Calculated properties

compound  space group  case  method  result  measured
LaCrGe3  P63/mmc  -3% biaxial strain in the (0001) plane, other dimensions held  r²SCAN+rVV10  net magnetic moment μ 0.4 μB/atom  unstrained LaCrGe3 (hexagonal, P63/mmc): saturation moment per atom = 0.25 μB
Ag5Cl3I2  #71  +3% biaxial strain in the (001) plane  GFN1-xTB (tight binding)  strain-induced change in total energy 7.726 meV atom⁻¹; mean in-plane stress (negative in compression) 1.664 GPa  -
B2 cesium chloride  -  -  GW (G₀W₀@PBE)  calculated electronic band gap 7.5 eV  band gap = 8.3 eV
Rb2ScAgBr6  Fm-3m  +1.5% biaxial strain in the (111) plane  HSE06  calculated direct band gap 4.313 eV  -